With DFT (PBE), we obtain for LaFe₃B (Imma, orthorhombic) a magnetic moment of 1.00 Bohr magnetons per atom.
With DFT (LDA), we obtain for Fe₂PtNi (Pmmm, orthorhombic) (+4.5% biaxial strain in the (010) plane) a magnetic moment of 1.66 Bohr magnetons per atom.
With LAK, we obtain for Mn₂FePt (P4/mmm, tetragonal) a magnetic moment of 2.59 Bohr magnetons per atom.
With DFT (PBE), we obtain for Ti₄Cu₅Ni (P4/mmm, tetragonal) (remark: doubtful) a magnetic moment of 0.29 Bohr magnetons per atom.
Calculations on NiAs-type iron monotelluride with hybrid DFT (HSE06) yield a magnetic moment of 1.36 Bohr magnetons per atom.
Calculations on ordered FeS₀.₂₅Te₀.₇₅ (Pmm2, orthorhombic) (+2% biaxial strain in the (100) plane) with BLYP (remark: doubtful: it relaxed to a cell whose proportions differ from the given one's by over 8%) yield a magnetic moment of 1.34 Bohr magnetons per atom.
Calculations on Bi₂AlRuO₆ (R3, rhombohedral) with DFT (PBEsol) yield a magnetic moment of 0.09 Bohr magnetons per atom.
Calculations on NiO (nickel monoxide) (R-3m, rhombohedral) (+3% uniaxial strain along [11-20]) with DFT (PBEsol) yield a magnetic moment of 0.00 Bohr magnetons per atom.
With AM05, we obtain for TiSi₂ (titanium disilicide) (Fm-3m, cubic) a magnetic moment of 0.06 Bohr magnetons per atom.
Calculations on BaCaFe2O6 (P4/mmm) (spins alternating (001) planes) with RPBE yield a magnetic moment of 0.00 Bohr magnetons per atom.
Calculations on MoVS4 (P-6m2) (-1.2% biaxial strain in the (0001) plane) with optB88-vdW yield a magnetic moment of 0.12 Bohr magnetons per atom.
With PBEsol+U, we obtain for calcite-type manganese(II) carbonate (spins ferromagnetic) a magnetic moment of 1.00 Bohr magnetons per atom.
Calculations on La₂ScRuO₆ (P4/mmm, tetragonal) (at 3 GPa) with DFT (PBEsol) yield a magnetic moment of 0.06 Bohr magnetons per atom.
With DFT (r2SCAN), we obtain for TiMn₃P₄O₁₆ (Pm, monoclinic) a magnetic moment of 0.54 Bohr magnetons per atom.
With PBE+D3(BJ), we obtain for TaVW₂S₈ (Pmm2, orthorhombic) (on the lattice of TaNbW2S8) a magnetic moment of 0.12 Bohr magnetons per atom.
With DFT (PBE), we obtain for hexagonal GdH₃O₃ (+1% biaxial strain in the (0001) plane, other dimensions held) a magnetic moment of 1.00 Bohr magnetons per atom. Experimentally, unstrained GdH3O3 (P63/m) has a saturation moment per atom of 0.9986 μB (powder, in a saturating field, 2 K, SQUID magnetisation).